crystal & symmetry & functional & result & experiment \\
\hline
Rb5AuSb2 & R-3m & r2SCAN+rVV10 shifted to the HSE06 gap & long-wavelength limit of the optical refractive index n_∞ 2.56; high-frequency relative permittivity 6.58; refractive index at 589 nm 3.58; long-wavelength birefringence 0.578; Δn at 589 nm 1.647; direct absorption onset at α = 1 μm⁻¹ 1.96 eV & - \\
Ba4 Se3 Te1 & I4/mmm & r2SCAN+rVV10 shifted to the HSE06 gap & long-wavelength limit of the optical refractive index n_∞ 2.23; high-frequency relative permittivity 4.97; refractive index at 589 nm 2.38; long-wavelength birefringence 0.001; Δn at 589 nm 0.002; direct absorption onset at α = 1 μm⁻¹ 2.80 eV & - \\
Ba1 Ce1 Se4 Tl2 & P2/m & r2SCAN+rVV10 shifted to the HSE06 gap & long-wavelength limit of the optical refractive index n_∞ 2.82; high-frequency relative permittivity 7.97; refractive index at 589 nm 2.92; long-wavelength birefringence 0.227; Δn at 589 nm 0.476; direct absorption onset at α = 1 μm⁻¹ 1.30 eV & - \\
Ca1 Cu2 O3 & Cmmm & r2SCAN shifted to the HSE06 gap & long-wavelength limit of the optical refractive index n_∞ 2.39; high-frequency relative permittivity 5.72; refractive index at 589 nm 2.60; long-wavelength birefringence 0.984; Δn at 589 nm 1.314; direct absorption onset at α = 1 μm⁻¹ 3.57 eV & - \\
CCl4 phase III & - & r2SCAN+rVV10 shifted to the HSE06 gap & long-wavelength limit of the optical refractive index n_∞ 1.71; high-frequency relative permittivity 2.92; refractive index at 589 nm 1.73; long-wavelength birefringence 0.009; Δn at 589 nm 0.009; Abbe number (ν_d) 49 & - \\
F5 Rb1 Tc1 & C2/c & r2SCAN shifted to the HSE06 gap & long-wavelength limit of the optical refractive index n_∞ 1.54; high-frequency relative permittivity 2.39; refractive index at 589 nm 1.56; long-wavelength birefringence 0.041; Δn at 589 nm 0.038; Abbe number (ν_d) 42 & - \\
Li1 Nd3 S7 Si1 & P6_3 & r2SCAN shifted to the HSE06 gap & long-wavelength limit of the optical refractive index n_∞ 2.49; high-frequency relative permittivity 6.21; refractive index at 589 nm 2.63; long-wavelength birefringence 0.013; Δn at 589 nm 0.019; Abbe number (ν_d) 14 & - \\
CsV(C2O4)2·6H2O & C2/m & r2SCAN+U+rVV10 shifted to the HSE06 gap & long-wavelength limit of the optical refractive index n_∞ 1.57; high-frequency relative permittivity 2.46; refractive index at 589 nm 1.58; long-wavelength birefringence 0.210; Δn at 589 nm 0.226; Abbe number (ν_d) 48 & - \\
At1 Cl4 Rb1 & I4/mcm & r2SCAN+rVV10 shifted to the HSE06 gap & long-wavelength limit of the optical refractive index n_∞ 1.91; high-frequency relative permittivity 3.66; refractive index at 589 nm 1.99; long-wavelength birefringence 0.214; Δn at 589 nm 0.251; Abbe number (ν_d) 15 & - \\
C15H16N2O5S & P-1 & r2SCAN+rVV10 shifted to the HSE06 gap & long-wavelength limit of the optical refractive index n_∞ 1.73; high-frequency relative permittivity 2.98; refractive index at 589 nm 1.76; long-wavelength birefringence 0.203; Δn at 589 nm 0.224; Abbe number (ν_d) 25 & - \\
Ba1 Ga1 Li1 O3 & Cmcm & r2SCAN shifted to the HSE06 gap & long-wavelength limit of the optical refractive index n_∞ 1.89; high-frequency relative permittivity 3.58; refractive index at 589 nm 1.92; long-wavelength birefringence 0.032; Δn at 589 nm 0.035; Abbe number (ν_d) 42 & - \\
O4 V1 Zn2 & C2/m & r2SCAN+U shifted to the HSE06 gap & long-wavelength limit of the optical refractive index n_∞ 2.22; high-frequency relative permittivity 4.94; refractive index at 589 nm 2.32; long-wavelength birefringence 0.249; Δn at 589 nm 0.298; Abbe number (ν_d) 16 & - \\
O5 V3 & P-1 & r2SCAN+U shifted to the HSE06 gap & long-wavelength limit of the optical refractive index n_∞ 2.63; high-frequency relative permittivity 6.92; refractive index at 589 nm 3.31; long-wavelength birefringence 0.291; Δn at 589 nm 0.733; direct absorption onset at α = 1 μm⁻¹ 1.88 eV & O5 V3 (semiconducting low-temperature phase, P2/c): electronic permittivity 3.3 (single crystal, 296 K, reflectance spectra) \\
Cs2HgGeTe4 & I-42m & r2SCAN+rVV10 shifted to the HSE06 gap & long-wavelength limit of the optical refractive index n_∞ 2.64; high-frequency relative permittivity 6.99; refractive index at 589 nm 3.26; long-wavelength birefringence 0.317; Δn at 589 nm 0.460; direct absorption onset at α = 1 μm⁻¹ 1.80 eV & - \\
N6 Pu1 Sm2 Sr3 & C2/m & r2SCAN shifted to the HSE06 gap & long-wavelength limit of the optical refractive index n_∞ 2.73; high-frequency relative permittivity 7.45; refractive index at 589 nm 2.76; long-wavelength birefringence 0.207; Δn at 589 nm 0.536; direct absorption onset at α = 1 μm⁻¹ 1.67 eV & - \\
As6 Ba5 Sn2 & Pbam & r2SCAN+rVV10 shifted to the HSE06 gap & long-wavelength limit of the optical refractive index n_∞ 3.24; high-frequency relative permittivity 10.5; refractive index at 589 nm 3.53; long-wavelength birefringence 0.066; Δn at 589 nm 0.276; direct absorption onset at α = 1 μm⁻¹ 0.80 eV & - \\
BaSrSi4O4N4 & P1 & r2SCAN shifted to the HSE06 gap & long-wavelength limit of the optical refractive index n_∞ 1.81; high-frequency relative permittivity 3.28; refractive index at 589 nm 1.83; long-wavelength birefringence 0.029; Δn at 589 nm 0.030; Abbe number (ν_d) 54 & - \\
half-Heusler ThNiSn & - & r2SCAN shifted to the HSE06 gap + spin-orbit coupling & long-wavelength limit of the optical refractive index n_∞ 5.19; high-frequency relative permittivity 27.0; refractive index at 589 nm 3.67; direct absorption onset at α = 1 μm⁻¹ 0.35 eV; calculated optical absorption onset relative to E_g 0.09 eV; direct absorption onset at α = 10 μm⁻¹ 1.01 eV & - \\
Bi1 Ga1 O4 Tl2 & Pmn2_1 & r2SCAN+rVV10 shifted to the HSE06 gap & long-wavelength limit of the optical refractive index n_∞ 2.33; high-frequency relative permittivity 5.42; refractive index at 589 nm 2.50; long-wavelength birefringence 0.139; Δn at 589 nm 0.215; direct absorption onset at α = 1 μm⁻¹ 2.76 eV & - \\
Hf1 K2 O5 Ti1 & Cmc2_1 & r2SCAN shifted to the HSE06 gap & long-wavelength limit of the optical refractive index n_∞ 1.84; high-frequency relative permittivity 3.38; refractive index at 589 nm 1.87; long-wavelength birefringence 0.016; Δn at 589 nm 0.020; Abbe number (ν_d) 38 & - \\
Cd1 Cs2 Sb2 Sr1 & Pmc2_1 & r2SCAN+rVV10 shifted to the HSE06 gap & long-wavelength limit of the optical refractive index n_∞ 3.06; high-frequency relative permittivity 9.35; refractive index at 589 nm 3.81; long-wavelength birefringence 0.069; Δn at 589 nm 0.448; direct absorption onset at α = 1 μm⁻¹ 1.09 eV & - \\
Mg2 Na3 O6 W1 & C2/m & r2SCAN+U shifted to the HSE06 gap & long-wavelength limit of the optical refractive index n_∞ 1.91; high-frequency relative permittivity 3.64; refractive index at 589 nm 1.91; long-wavelength birefringence 0.100; Δn at 589 nm 0.306; direct absorption onset at α = 1 μm⁻¹ 1.86 eV & - \\
Br6 Ca1 Li2 Pb1 & R3 & r2SCAN shifted to the HSE06 gap + spin-orbit coupling & long-wavelength limit of the optical refractive index n_∞ 1.98; high-frequency relative permittivity 3.91; refractive index at 589 nm 2.05; long-wavelength birefringence 0.036; Δn at 589 nm 0.042; Abbe number (ν_d) 17 & - \\
NaIO3 & P63 & r2SCAN shifted to the HSE06 gap & long-wavelength limit of the optical refractive index n_∞ 1.77; high-frequency relative permittivity 3.13; refractive index at 589 nm 1.80; long-wavelength birefringence 0.193; Δn at 589 nm 0.210; Abbe number (ν_d) 31 & NaIO3 (orthorhombic, Pnma): refractive index 1.74 (at 589 nm, greatest principal value) \\
C12H15FN2O4 & C2 & r2SCAN+rVV10 shifted to the HSE06 gap & long-wavelength limit of the optical refractive index n_∞ 1.70; high-frequency relative permittivity 2.90; refractive index at 589 nm 1.73; long-wavelength birefringence 0.270; Δn at 589 nm 0.310; Abbe number (ν_d) 29 & - \\
Ag1 F8 Tl2 & C2/m & r2SCAN shifted to the HSE06 gap & long-wavelength limit of the optical refractive index n_∞ 1.75; high-frequency relative permittivity 3.05; refractive index at 589 nm 1.83; long-wavelength birefringence 0.133; Δn at 589 nm 0.164; Abbe number (ν_d) 8.1 & - \\
Ca3MgBr2Cl6 & C2/m & r2SCAN+rVV10 shifted to the HSE06 gap & long-wavelength limit of the optical refractive index n_∞ 1.71; high-frequency relative permittivity 2.93; refractive index at 589 nm 1.73; long-wavelength birefringence 0.030; Δn at 589 nm 0.033; Abbe number (ν_d) 43 & - \\
As1 K1 Mn1 & P4/nmm & r2SCAN+rVV10 shifted to the HSE06 gap & long-wavelength limit of the optical refractive index n_∞ 2.70; high-frequency relative permittivity 7.30; refractive index at 589 nm 3.27; long-wavelength birefringence 0.218; Δn at 589 nm 0.444; direct absorption onset at α = 1 μm⁻¹ 1.93 eV & - \\
Cu1 F6 Tl3 & R-3m & r2SCAN shifted to the HSE06 gap & long-wavelength limit of the optical refractive index n_∞ 2.33; high-frequency relative permittivity 5.44; refractive index at 589 nm 3.66; long-wavelength birefringence 0.047; Δn at 589 nm 2.573; direct absorption onset at α = 1 μm⁻¹ 1.75 eV & - \\
Mo1 Nb1 O6 Sr2 & Fm-3m & r2SCAN+U shifted to the HSE06 gap & long-wavelength limit of the optical refractive index n_∞ 2.47; high-frequency relative permittivity 6.11; refractive index at 589 nm 3.17; direct absorption onset at α = 1 μm⁻¹ 2.25 eV; calculated optical absorption onset relative to E_g 1.31 eV; direct absorption onset at α = 10 μm⁻¹ 2.37 eV & - \\
Cl3 Co1 Cs1 & P6_3/mmc & r2SCAN+U+rVV10 shifted to the HSE06 gap & long-wavelength limit of the optical refractive index n_∞ 1.75; high-frequency relative permittivity 3.07; refractive index at 589 nm 1.78; long-wavelength birefringence 0.024; Δn at 589 nm 0.026; Abbe number (ν_d) 43 & refractive index 1.696 (at 589 nm, in the basal plane, grain immersion in white light) \\
Li2 Mg1 S4 U1 & P2/m & r2SCAN shifted to the HSE06 gap & long-wavelength limit of the optical refractive index n_∞ 2.32; high-frequency relative permittivity 5.38; refractive index at 589 nm 2.49; long-wavelength birefringence 0.233; Δn at 589 nm 0.442; direct absorption onset at α = 1 μm⁻¹ 2.47 eV & - \\